DFT results

Na3MoO4Cl (P4/nmm) / vdW-DF2 / mean atomic volume 17.1 A^3/atom [measured: volume = 16.66 Å³/atom (296 K, diffraction)]
Au3Ba4Ge20 (Pm-3n) / revPBE / a 11.053 Å [measured: a = 10.799 Å (diffraction)]
rock salt NaI / revPBE / elastic stiffness constant C33 22.6 GPa / elastic stiffness constant C44 6.7 GPa / elastic stiffness constant C66 6.7 GPa [measured: C44 = 7.37 GPa (single crystal, 293 K, ultrasonic)]
AgHf (P4/nmm), geometry optimized with r2SCAN / RPA / formation energy -0.09 eV/atom